{"compound": "orthorhombic InSc2N3", "space_group": "Immm, no. 71", "method": "DFT-PBE", "calculated minimum direct energy gap [eV]": 1.653}
{"compound": "half-Heusler HfPtGe", "space_group": "F-43m", "system": "+2.4% uniaxial strain along [001]", "method": "DFT-PBEsol", "longitudinal sound velocity v_l (polycrystalline) [km/s]": 4.367, "v_t (polycrystal) [km/s]": 2.241, "θ_D from elastic constants [K]": 279.3}
{"compound": "KI", "space_group": "Fm-3m", "method": "PBEsol+D3", "calculated energy band gap [eV]": 3.78, "observed": "optical gap 5.8 eV (lowest absorption peak)"}
{"compound": "elpasolite cesium silver bismuth chloride", "method": "DFT-PBEsol", "electron band mass [m_0]": 0.37}
{"compound": "tetragonal AlBAs2", "space_group": "P-4m2, no. 115", "system": "+1% (001) biaxial strain", "method": "DFT-PBEsol", "elastic modulus C13 [GPa]": 59.95, "elastic modulus C33 [GPa]": 177.9, "elastic modulus C44 [GPa]": 72.93, "strain energy per atom [meV per atom]": 1.839, "average in-plane stress (tensile positive) [GPa]": 1.657, "Poisson's ratio (Voigt–Reuss–Hill average)": 0.224}
{"compound": "cubic RhTiSb", "space_group": "F-43m, no. 216", "system": "at the lattice parameters of TiCoSb", "method": "optB88-vdW", "calculated energy band gap [eV]": 0.85}
{"compound": "zinc-blende boron nitride", "system": "uniaxially strained by +2.4% along [110], zero transverse strain", "method": "DFT (LDA)", "calculated energy band gap [eV]": 4.16, "observed": "unstrained BN (cubic, F-43m): band gap 6.1 eV (single crystal, indirect, absorption onset, reflectance and transmittance)"}
{"compound": "Mg2Si", "space_group": "Fm-3m", "method": "DFT (LDA)", "bulk modulus B [GPa]": 59, "observed": "bulk modulus 55 GPa"}
{"compound": "tetragonal Nb2HfN3", "space_group": "I4/mmm, no. 139", "method": "DFT-PBEsol", "E_form [eV per atom]": -1.42}
{"compound": "D022 Ga3Ta", "system": "-1.2% (001) biaxial strain", "method": "DFT-PBEsol", "remark": "doubtful", "orientationally averaged unscreened plasma frequency [eV]": 2.779, "bulk resistivity × MFP, directional mean [10⁻¹⁶ Ω m²]": 34.75, "out-of-plane (c-axis) ρλ product [10⁻¹⁶ Ω m²]": 27.90}
{"compound": "rhombohedral SrK2C2O6", "space_group": "R-3m, no. 166", "method": "DFT (r2SCAN)", "ρ_calc [g cm⁻³]": 2.889, "average nearest-neighbor distance [angstrom]": 1.689, "unit-cell edge length a [angstrom]": 5.471, "c-axis length [angstrom]": 19.01, "Sr-site bond length averaged over the 6 nearest neighbours [angstrom]": 2.469}
{"compound": "hexagonal close-packed lutetium", "method": "DFT-PBEsol", "ρ(300 K) [μΩ·cm]": 38.5, "observed": "resistivity 58.2 μΩ cm (hexagonal, 290 to 300 K)"}
{"compound": "L21 GaCu2Sc", "method": "DFT (LDA)", "N(E) within ~0.2 eV of E_F [states/eV per atom]": 0.327, "Fermi velocity averaged over the Fermi surface [10⁵ m/s]": 6.220, "modulus of rigidity (Hill average) [GPa]": 48.44, "polycrystalline Young's modulus (Hill) [GPa]": 129.7, "elastic modulus C11 [GPa]": 167.8, "elastic modulus C12 [GPa]": 116.5}
{"compound": "rock-salt lead selenide", "method": "B3PW91", "calculated energy band gap [eV]": 1.13, "observed": "band gap 0.28 eV (300 K, direct)"}
{"compound": "cubic boron phosphide", "system": "uniaxial strain ∥ [001]: +0.8%", "method": "DFT-PBEsol", "Poisson's ratio (Voigt–Reuss–Hill average)": 0.132, "longitudinal sound velocity v_l (polycrystalline) [km/s]": 11.31, "v_t (polycrystal) [km/s]": 7.364, "θ_D from elastic constants [K]": 1062, "observed": "unstrained BP (F-43m): Poisson's ratio 0.19, Debye temperature 985 K"}
{"compound": "aluminum arsenide", "system": "uniaxial strain ∥ [111]: -2%", "method": "DFT (LDA)", "volume [Å3/atom]": 22.1, "observed": "unstrained AlAs (F-43m): volume 22.67 Å³/atom (diffraction)"}